DFT results

Task: estimate the PBE+D3(BJ) result for CsLuC2O6 (C2/c).
Answer: electron effective mass 1.06 electron masses

Task: estimate the DFT-PBEsol result for MoGa2 (P63/mmc, No. 194).
Answer: formation energy 0.27 eV per atom

Q: What does DFT (LDA) give for PbWSe4 (P2/m, No. 10)?
A: The density of states within about 0.2 eV of the Fermi level is 0.366 states/eV per atom.

Q: What does DFT-PBEsol give for ScAuGa (P63mc, No. 186)?
A: The calculated band gap is 0.00 eV.

Task: estimate the MACE-MPA-0 (machine-learned potential) result for HfZr2S6 (I4/mmm, No. 139).
Answer: lowest optical phonon at the zone centre (negative if imaginary) 36.71 cm⁻¹

In the lab, unstrained MgAl2O4 (cubic spinel, Fd-3m) shows a highest zone-centre phonon of 768 cm⁻¹ (single crystal, confocal Raman).
Task: estimate the DFT-PBEsol result for magnesium aluminate spinel ((001) in-plane biaxial strain of -1.5%) (remark: without LO-TO splitting).
Answer: highest zone-center phonon 757 cm⁻¹

Task: estimate the DFT-PBE result for Zr3Ag (Pm-3m).
Answer: lowest optical phonon at the zone centre (negative if imaginary) 107.5 cm⁻¹

Task: estimate the DFT-r2SCAN result for KSn2Br5 (I4/mcm, No. 140).
Answer: density 4.326 g/cm³, mean distance to the nearest neighbour 2.889 Å, lattice constant a 8.407 Å, lattice constant c 14.68 Å and mean distance from the Br site to its first shell of neighbours 2.917 Å